First-principles data

r2SCAN+rVV10, harmonic predicts that CdBe4Te5 (cadmium beryllium telluride) (P-4m2) has a lowest zone-centre optical mode frequency calculated with r2SCAN (negative if imaginary) of 19 cm^-1, a maximum Γ-point phonon frequency ω_max (r²SCAN, no non-analytic term correction) of 522 cm^-1, a lowest phonon frequency at cell-doubling wave vectors from r2SCAN (negative values denote imaginary modes) of -14 cm^-1, a largest imaginary phonon frequency (r2SCAN, given as negative, 0 if none) of -14 cm^-1 and a highest lattice vibrational frequency from the r2SCAN meta-GGA of 523 cm^-1.
r2SCAN, harmonic gives MgSi2O5 (P2/c) a lowest zone-centre optical mode frequency calculated with r2SCAN (negative if imaginary) of 33 cm^-1, a maximum Γ-point phonon frequency ω_max (r²SCAN, no non-analytic term correction) of 1209 cm^-1, a lowest phonon frequency at cell-doubling wave vectors from r2SCAN (negative values denote imaginary modes) of -16 cm^-1 and a highest lattice vibrational frequency from the r2SCAN meta-GGA of 1280 cm^-1.
r2SCAN, harmonic predicts that Pd3USe4 (palladium uranium selenide) (Pm-3n) has a lowest zone-centre optical mode frequency calculated with r2SCAN (negative if imaginary) of -17 cm^-1, a maximum Γ-point phonon frequency ω_max (r²SCAN, no non-analytic term correction) of 244 cm^-1, a lowest phonon frequency at cell-doubling wave vectors from r2SCAN (negative values denote imaginary modes) of 30 cm^-1, a largest imaginary phonon frequency (r2SCAN, given as negative, 0 if none) of -17 cm^-1 and a highest lattice vibrational frequency from the r2SCAN meta-GGA of 244 cm^-1.
r2SCAN, harmonic gives LiLa2AuO6 (lithium lanthanum gold oxide) (P2_1/c) (element: Au) a lowest zone-centre optical mode frequency calculated with r2SCAN (negative if imaginary) of 74 cm^-1, a maximum Γ-point phonon frequency ω_max (r²SCAN, no non-analytic term correction) of 615 cm^-1, a lowest phonon frequency at cell-doubling wave vectors from r2SCAN (negative values denote imaginary modes) of 55 cm^-1, a largest imaginary phonon frequency (r2SCAN, given as negative, 0 if none) of 0 cm^-1, a highest lattice vibrational frequency from the r2SCAN meta-GGA of 654 cm^-1 and a mean vibrational frequency from the r²SCAN functional of 318 cm^-1.
r2SCAN, harmonic predicts that NbTcSi (P-62m) has a lowest zone-centre optical mode frequency calculated with r2SCAN (negative if imaginary) of 111 cm^-1, a maximum Γ-point phonon frequency ω_max (r²SCAN, no non-analytic term correction) of 446 cm^-1, a lowest phonon frequency at cell-doubling wave vectors from r2SCAN (negative values denote imaginary modes) of 84 cm^-1, a largest imaginary phonon frequency (r2SCAN, given as negative, 0 if none) of 0 cm^-1, a highest lattice vibrational frequency from the r2SCAN meta-GGA of 482 cm^-1 and a mean vibrational frequency from the r²SCAN functional of 241 cm^-1.
r2SCAN, harmonic gives CaNi3O5 (calcium nickel oxide) (P2_1/m) a lowest zone-centre optical mode frequency calculated with r2SCAN (negative if imaginary) of -237 cm^-1, a maximum Γ-point phonon frequency ω_max (r²SCAN, no non-analytic term correction) of 653 cm^-1, a lowest phonon frequency at cell-doubling wave vectors from r2SCAN (negative values denote imaginary modes) of -276 cm^-1, a largest imaginary phonon frequency (r2SCAN, given as negative, 0 if none) of -276 cm^-1 and a highest lattice vibrational frequency from the r2SCAN meta-GGA of 653 cm^-1.
r2SCAN, harmonic gives InSnF6 (R-3) a lowest zone-centre optical mode frequency calculated with r2SCAN (negative if imaginary) of 80 cm^-1, a maximum Γ-point phonon frequency ω_max (r²SCAN, no non-analytic term correction) of 424 cm^-1, a lowest phonon frequency at cell-doubling wave vectors from r2SCAN (negative values denote imaginary modes) of -326 cm^-1, a largest imaginary phonon frequency (r2SCAN, given as negative, 0 if none) of -326 cm^-1 and a highest lattice vibrational frequency from the r2SCAN meta-GGA of 467 cm^-1.
r2SCAN+rVV10, harmonic gives In2Ta4MoSe10 (indium tantalum molybdenum selenide) (P-3m1) a lowest zone-centre optical mode frequency calculated with r2SCAN (negative if imaginary) of 4 cm^-1, a maximum Γ-point phonon frequency ω_max (r²SCAN, no non-analytic term correction) of 290 cm^-1, a lowest phonon frequency at cell-doubling wave vectors from r2SCAN (negative values denote imaginary modes) of -287 cm^-1, a wavenumber of the largest-magnitude imaginary phonon at the r2SCAN level including dispersion interactions (negative by convention, 0 if none) of -287 cm^-1 and a highest lattice vibrational frequency from the r2SCAN meta-GGA of 290 cm^-1.
r2SCAN+rVV10, harmonic gives Sr2B6O11 (P2/c) a lowest zone-centre optical mode frequency calculated with r2SCAN (negative if imaginary) of 20 cm^-1, a maximum Γ-point phonon frequency ω_max (r²SCAN, no non-analytic term correction) of 1560 cm^-1, a lowest phonon frequency at cell-doubling wave vectors from r2SCAN (negative values denote imaginary modes) of 12 cm^-1, a largest imaginary phonon frequency (r2SCAN, given as negative, 0 if none) of 0 cm^-1, a highest lattice vibrational frequency from the r2SCAN meta-GGA of 1599 cm^-1 and a mean vibrational frequency from the r²SCAN functional of 612 cm^-1.
r2SCAN, harmonic gives the Ra-Pd-Au compound Ra2Pd2Au (Cmmm) a lowest zone-centre optical mode frequency calculated with r2SCAN (negative if imaginary) of 37 cm^-1, a maximum Γ-point phonon frequency ω_max (r²SCAN, no non-analytic term correction) of 111 cm^-1, a lowest phonon frequency at cell-doubling wave vectors from r2SCAN (negative values denote imaginary modes) of 11 cm^-1, a largest imaginary phonon frequency (r2SCAN, given as negative, 0 if none) of 0 cm^-1, a highest lattice vibrational frequency from the r2SCAN meta-GGA of 116 cm^-1 and a mean vibrational frequency from the r²SCAN functional of 67 cm^-1.
r2SCAN+rVV10, harmonic predicts that zinc blende silver iodide (element: Ag) has a lowest zone-centre optical mode frequency calculated with r2SCAN (negative if imaginary) of 104 cm^-1, a maximum Γ-point phonon frequency ω_max (r²SCAN, no non-analytic term correction) of 104 cm^-1, a lowest phonon frequency at cell-doubling wave vectors from r2SCAN (negative values denote imaginary modes) of 13 cm^-1, a largest imaginary phonon frequency (r2SCAN, given as negative, 0 if none) of 0 cm^-1, a highest lattice vibrational frequency from the r2SCAN meta-GGA of 125 cm^-1 and a mean vibrational frequency from the r²SCAN functional of 77 cm^-1. Experimentally, AgI (P63mc) has a highest zone-centre phonon of 112 cm⁻¹ (nanostructure, Raman scattering).
r2SCAN, harmonic gives Mg2HgCdS4 (magnesium mercury cadmium sulfide) (I-42m) a lowest zone-centre optical mode frequency calculated with r2SCAN (negative if imaginary) of 46 cm^-1, a maximum Γ-point phonon frequency ω_max (r²SCAN, no non-analytic term correction) of 343 cm^-1, a lowest phonon frequency at cell-doubling wave vectors from r2SCAN (negative values denote imaginary modes) of 32 cm^-1, a largest imaginary phonon frequency (r2SCAN, given as negative, 0 if none) of 0 cm^-1, a highest lattice vibrational frequency from the r2SCAN meta-GGA of 385 cm^-1 and a mean vibrational frequency from the r²SCAN functional of 204 cm^-1.
r2SCAN, harmonic gives MgZr3N4 (Pm-3m) (element: Mg) a lowest zone-centre optical mode frequency calculated with r2SCAN (negative if imaginary) of 188 cm^-1, a maximum Γ-point phonon frequency ω_max (r²SCAN, no non-analytic term correction) of 525 cm^-1, a lowest phonon frequency at cell-doubling wave vectors from r2SCAN (negative values denote imaginary modes) of 133 cm^-1, a largest imaginary phonon frequency (r2SCAN, given as negative, 0 if none) of 0 cm^-1, a highest lattice vibrational frequency from the r2SCAN meta-GGA of 587 cm^-1 and a mean vibrational frequency from the r²SCAN functional of 357 cm^-1.
r2SCAN, harmonic gives Mg2SeS (P-4m2) a lowest zone-centre optical mode frequency calculated with r2SCAN (negative if imaginary) of 108 cm^-1, a maximum Γ-point phonon frequency ω_max (r²SCAN, no non-analytic term correction) of 332 cm^-1, a lowest phonon frequency at cell-doubling wave vectors from r2SCAN (negative values denote imaginary modes) of 61 cm^-1, a largest imaginary phonon frequency (r2SCAN, given as negative, 0 if none) of 0 cm^-1, a highest lattice vibrational frequency from the r2SCAN meta-GGA of 395 cm^-1 and a mean vibrational frequency from the r²SCAN functional of 220 cm^-1.
r2SCAN, harmonic gives Pt2B (Pnnm) a lowest zone-centre optical mode frequency calculated with r2SCAN (negative if imaginary) of 69 cm^-1, a maximum Γ-point phonon frequency ω_max (r²SCAN, no non-analytic term correction) of 587 cm^-1, a lowest phonon frequency at cell-doubling wave vectors from r2SCAN (negative values denote imaginary modes) of 36 cm^-1, a largest imaginary phonon frequency (r2SCAN, given as negative, 0 if none) of 0 cm^-1, a highest lattice vibrational frequency from the r2SCAN meta-GGA of 651 cm^-1 and a mean vibrational frequency from the r²SCAN functional of 238 cm^-1.
r2SCAN, harmonic gives FeNi3B2 (iron nickel boride) (Fmm2) a lowest zone-centre optical mode frequency calculated with r2SCAN (negative if imaginary) of 120 cm^-1, a maximum Γ-point phonon frequency ω_max (r²SCAN, no non-analytic term correction) of 503 cm^-1, a lowest phonon frequency at cell-doubling wave vectors from r2SCAN (negative values denote imaginary modes) of 113 cm^-1, a largest imaginary phonon frequency (r2SCAN, given as negative, 0 if none) of 0 cm^-1, a highest lattice vibrational frequency from the r2SCAN meta-GGA of 542 cm^-1 and a mean vibrational frequency from the r²SCAN functional of 292 cm^-1.
r2SCAN, harmonic predicts that TlPbZrTaO6 (Aem2) (element: Zr) has a lowest zone-centre optical mode frequency calculated with r2SCAN (negative if imaginary) of 17 cm^-1, a maximum Γ-point phonon frequency ω_max (r²SCAN, no non-analytic term correction) of 847 cm^-1, a lowest phonon frequency at cell-doubling wave vectors from r2SCAN (negative values denote imaginary modes) of 19 cm^-1, a largest imaginary phonon frequency (r2SCAN, given as negative, 0 if none) of 0 cm^-1, a highest lattice vibrational frequency from the r2SCAN meta-GGA of 847 cm^-1 and a mean vibrational frequency from the r²SCAN functional of 277 cm^-1.
r2SCAN, harmonic predicts that zirconium disilicide (ZrSi2) (Cmcm) has a lowest zone-centre optical mode frequency calculated with r2SCAN (negative if imaginary) of 155 cm^-1, a maximum Γ-point phonon frequency ω_max (r²SCAN, no non-analytic term correction) of 452 cm^-1, a lowest phonon frequency at cell-doubling wave vectors from r2SCAN (negative values denote imaginary modes) of 99 cm^-1, a largest imaginary phonon frequency (r2SCAN, given as negative, 0 if none) of 0 cm^-1, a highest lattice vibrational frequency from the r2SCAN meta-GGA of 455 cm^-1 and a mean vibrational frequency from the r²SCAN functional of 257 cm^-1.
r2SCAN, harmonic predicts that gallium phosphide (GaP) has a lowest zone-centre optical mode frequency calculated with r2SCAN (negative if imaginary) of 360 cm^-1, a maximum Γ-point phonon frequency ω_max (r²SCAN, no non-analytic term correction) of 360 cm^-1, a lowest phonon frequency at cell-doubling wave vectors from r2SCAN (negative values denote imaginary modes) of 84 cm^-1, a largest imaginary phonon frequency (r2SCAN, given as negative, 0 if none) of 0 cm^-1, a highest lattice vibrational frequency from the r2SCAN meta-GGA of 396 cm^-1 and a mean vibrational frequency from the r²SCAN functional of 251 cm^-1. Experimentally, GaP (F-43m) has a highest zone-centre phonon of 364.8 cm⁻¹ (far-infrared ellipsometry).
r2SCAN, harmonic predicts that TlBiHf2(BO3)4 (P-1) has a lowest zone-centre optical mode frequency calculated with r2SCAN (negative if imaginary) of 23 cm^-1, a maximum Γ-point phonon frequency ω_max (r²SCAN, no non-analytic term correction) of 1378 cm^-1, a lowest phonon frequency at cell-doubling wave vectors from r2SCAN (negative values denote imaginary modes) of -64 cm^-1, a largest imaginary phonon frequency (r2SCAN, given as negative, 0 if none) of -64 cm^-1 and a highest lattice vibrational frequency from the r2SCAN meta-GGA of 1429 cm^-1.
r2SCAN, harmonic gives the Tb-Ni-In-Al compound Tb2Ni6InAl9 (P6/mmm) (element: In) a lowest zone-centre optical mode frequency calculated with r2SCAN (negative if imaginary) of 74 cm^-1, a maximum Γ-point phonon frequency ω_max (r²SCAN, no non-analytic term correction) of 386 cm^-1, a lowest phonon frequency at cell-doubling wave vectors from r2SCAN (negative values denote imaginary modes) of 66 cm^-1, a largest imaginary phonon frequency (r2SCAN, given as negative, 0 if none) of 0 cm^-1, a highest lattice vibrational frequency from the r2SCAN meta-GGA of 404 cm^-1 and a mean vibrational frequency from the r²SCAN functional of 223 cm^-1.
r2SCAN, harmonic gives Y3InS2 (yttrium indium sulfide) (P6_3/mmc) (element: In, at: M) a lowest zone-centre optical mode frequency calculated with r2SCAN (negative if imaginary) of 49 cm^-1, a maximum Γ-point phonon frequency ω_max (r²SCAN, no non-analytic term correction) of 297 cm^-1, a lowest phonon frequency at cell-doubling wave vectors from r2SCAN (negative values denote imaginary modes) of 16 cm^-1, a largest imaginary phonon frequency (r2SCAN, given as negative, 0 if none) of 0 cm^-1, a highest lattice vibrational frequency from the r2SCAN meta-GGA of 303 cm^-1 and a mean vibrational frequency from the r²SCAN functional of 170 cm^-1.
r2SCAN, harmonic gives DyCu2BS4 (P3_121) (element: Dy) a lowest zone-centre optical mode frequency calculated with r2SCAN (negative if imaginary) of 42 cm^-1, a maximum Γ-point phonon frequency ω_max (r²SCAN, no non-analytic term correction) of 681 cm^-1, a lowest phonon frequency at cell-doubling wave vectors from r2SCAN (negative values denote imaginary modes) of 28 cm^-1, a largest imaginary phonon frequency (r2SCAN, given as negative, 0 if none) of 0 cm^-1, a highest lattice vibrational frequency from the r2SCAN meta-GGA of 688 cm^-1 and a mean vibrational frequency from the r²SCAN functional of 263 cm^-1.
r2SCAN+rVV10, harmonic predicts that Zr2BeGeTe (P-6m2) (element: Ge) has a lowest zone-centre optical mode frequency calculated with r2SCAN (negative if imaginary) of 136 cm^-1, a maximum Γ-point phonon frequency ω_max (r²SCAN, no non-analytic term correction) of 602 cm^-1, a lowest phonon frequency at cell-doubling wave vectors from r2SCAN (negative values denote imaginary modes) of 84 cm^-1, a largest imaginary phonon frequency (r2SCAN, given as negative, 0 if none) of 0 cm^-1, a highest lattice vibrational frequency from the r2SCAN meta-GGA of 636 cm^-1 and a mean vibrational frequency from the r²SCAN functional of 240 cm^-1.
r2SCAN, harmonic gives TbScSe2 (terbium scandium selenide) (R-3m) a lowest zone-centre optical mode frequency calculated with r2SCAN (negative if imaginary) of 65 cm^-1, a maximum Γ-point phonon frequency ω_max (r²SCAN, no non-analytic term correction) of 218 cm^-1, a lowest phonon frequency at cell-doubling wave vectors from r2SCAN (negative values denote imaginary modes) of 35 cm^-1, a largest imaginary phonon frequency (r2SCAN, given as negative, 0 if none) of 0 cm^-1, a highest lattice vibrational frequency from the r2SCAN meta-GGA of 220 cm^-1 and a mean vibrational frequency from the r²SCAN functional of 136 cm^-1.
r2SCAN, harmonic gives Ir2OsTe6 (iridium osmium telluride) (Pnma) (element: Te) a lowest zone-centre optical mode frequency calculated with r2SCAN (negative if imaginary) of 20 cm^-1, a maximum Γ-point phonon frequency ω_max (r²SCAN, no non-analytic term correction) of 222 cm^-1, a lowest phonon frequency at cell-doubling wave vectors from r2SCAN (negative values denote imaginary modes) of 12 cm^-1, a largest imaginary phonon frequency (r2SCAN, given as negative, 0 if none) of 0 cm^-1, a highest lattice vibrational frequency from the r2SCAN meta-GGA of 223 cm^-1 and a mean vibrational frequency from the r²SCAN functional of 147 cm^-1.
r2SCAN, harmonic predicts that Mn8FeGe7N16 (P-4) has a lowest zone-centre optical mode frequency calculated with r2SCAN (negative if imaginary) of 110 cm^-1, a maximum Γ-point phonon frequency ω_max (r²SCAN, no non-analytic term correction) of 752 cm^-1, a lowest phonon frequency at cell-doubling wave vectors from r2SCAN (negative values denote imaginary modes) of 64 cm^-1, a highest lattice vibrational frequency from the r2SCAN meta-GGA of 752 cm^-1, a mean vibrational frequency from the r²SCAN functional of 392 cm^-1 and an upper edge divided by lower edge of the lowest-frequency gap in the r2SCAN phonon spectrum (set to 1 without a gap) of 1.06.
r2SCAN+rVV10, harmonic gives AlSi8S (P-3m1) a lowest zone-centre optical mode frequency calculated with r2SCAN (negative if imaginary) of 34 cm^-1, a maximum Γ-point phonon frequency ω_max (r²SCAN, no non-analytic term correction) of 527 cm^-1, a lowest phonon frequency at cell-doubling wave vectors from r2SCAN (negative values denote imaginary modes) of 14 cm^-1, a largest imaginary phonon frequency (r2SCAN, given as negative, 0 if none) of 0 cm^-1, a highest lattice vibrational frequency from the r2SCAN meta-GGA of 527 cm^-1 and a mean vibrational frequency from the r²SCAN functional of 324 cm^-1.
r2SCAN, harmonic predicts that Y2WN4 (yttrium tungsten nitride) (Pnma) has a lowest zone-centre optical mode frequency calculated with r2SCAN (negative if imaginary) of 50 cm^-1, a maximum Γ-point phonon frequency ω_max (r²SCAN, no non-analytic term correction) of 915 cm^-1, a lowest phonon frequency at cell-doubling wave vectors from r2SCAN (negative values denote imaginary modes) of 43 cm^-1, a largest imaginary phonon frequency (r2SCAN, given as negative, 0 if none) of 0 cm^-1, a highest lattice vibrational frequency from the r2SCAN meta-GGA of 917 cm^-1 and a mean vibrational frequency from the r²SCAN functional of 373 cm^-1.
r2SCAN, harmonic gives K3BaMg8Ga3F24 (Pm-3m) (element: Ga) a lowest zone-centre optical mode frequency calculated with r2SCAN (negative if imaginary) of 11 cm^-1, a maximum Γ-point phonon frequency ω_max (r²SCAN, no non-analytic term correction) of 514 cm^-1, a lowest phonon frequency at cell-doubling wave vectors from r2SCAN (negative values denote imaginary modes) of -9 cm^-1 and a highest lattice vibrational frequency from the r2SCAN meta-GGA of 562 cm^-1.
r2SCAN+rVV10, harmonic gives Zn3Sn2P4Te (I-4m2) a lowest zone-centre optical mode frequency calculated with r2SCAN (negative if imaginary) of 51 cm^-1, a maximum Γ-point phonon frequency ω_max (r²SCAN, no non-analytic term correction) of 356 cm^-1, a lowest phonon frequency at cell-doubling wave vectors from r2SCAN (negative values denote imaginary modes) of 32 cm^-1, a largest imaginary phonon frequency (r2SCAN, given as negative, 0 if none) of 0 cm^-1, a highest lattice vibrational frequency from the r2SCAN meta-GGA of 357 cm^-1 and a mean vibrational frequency from the r²SCAN functional of 202 cm^-1.
r2SCAN, harmonic gives the Cu-Zn-Al compound Cu4Zn3Al (Im-3m) a lowest zone-centre optical mode frequency calculated with r2SCAN (negative if imaginary) of 23 cm^-1, a maximum Γ-point phonon frequency ω_max (r²SCAN, no non-analytic term correction) of 306 cm^-1, a lowest phonon frequency at cell-doubling wave vectors from r2SCAN (negative values denote imaginary modes) of 33 cm^-1, a largest imaginary phonon frequency (r2SCAN, given as negative, 0 if none) of 0 cm^-1, a highest lattice vibrational frequency from the r2SCAN meta-GGA of 306 cm^-1 and a mean vibrational frequency from the r²SCAN functional of 163 cm^-1.